With G0W0 from r²SCAN, plus r²SCAN's shift by spin-orbit coupling, we obtain for barium chromate in Pnma (single point on the r2SCAN geometry) a calculated Eg (direct) of 5.10 eV. In experiments on BaCrO4 (Pnma), the band gap is 2.63 eV (powder, UV-visible diffuse reflectance).
Calculations on antisite Mg on the W sublattice (MgW) in wolframite-type magnesium tungstate (at the defect's most favorable μ limit) with r²SCAN with HSE06 band edges yield a formation energy at the VBM for charge state -4 of 17.14 eV.
With r²SCAN, we obtain for FeIrRh in P3m1 an absolute value of the nuclear quadrupole coupling constant of iridium of 59.7 MHz and a maximum iridium nuclear quadrupole resonance (NQR) frequency of 29.8 MHz.
Calculations on IrNiZn in I4mm with r²SCAN yield an absolute value of the nuclear quadrupole coupling constant of iridium of 165 MHz and a maximum iridium nuclear quadrupole resonance (NQR) frequency of 82.6 MHz.
Calculations on CrFe4Ta5 in P4/mmm with r²SCAN + SOC yield a Cr orbital magnetic moment (spin quantization axis along c) of -0.031 μB and a μ_orb of Cr (spins ∥ [110]) of -0.031 μB.
With r²SCAN, we obtain for Ca4AgZn in P4/mmm a worst-axis ρ0λ of 22.1 ×10⁻¹⁶ Ω m².
Calculations on copper(II) sulfide (0001) on an AlInP2(112) [zincblende (110)] substrate with r²SCAN+rVV10 (remark: this method failed a lab check: work of separation) yield an interface separation energy of 0.63 J m-2.
With r²SCAN, we obtain for the 189Os Mössbauer spectrum of BaK2O5Os in Immm an e²qQ for Os of -1.12 mm/s, an electric field gradient Vzz at Os of -1.58 ×10²¹ V/m² and an electric field gradient asymmetry η at the osmium nucleus of 0.59.
Calculations on AuMg2Pd4Te in R-3m with r²SCAN yield an electric field gradient Vzz at Au of 2.28 ×10²¹ V/m², an electric field gradient asymmetry η at the gold nucleus of 0.00, an absolute value of the nuclear quadrupole coupling constant of gold of 30.2 MHz and a maximum gold nuclear quadrupole resonance (NQR) frequency of 15.1 MHz.
With HSE, we obtain for Ca2MnO6Sc in P2_1/c a calculated E_gap of 0.4 eV.
With r²SCAN, we obtain for CaHgMgPb in F-43m a formation enthalpy of -0.4 eV atom⁻¹.
With r²SCAN, we obtain for Ba4In2O in P-1 an E above hull of 29 meV/atom, a cohesive energy per atom of 3.39 eV atom⁻¹, a DOS at the Fermi level of 0.27 per eV per atom, a bare Sommerfeld coefficient of 4.48 mJ/(mol K²) and a ρ of 4.76 g/cm^3.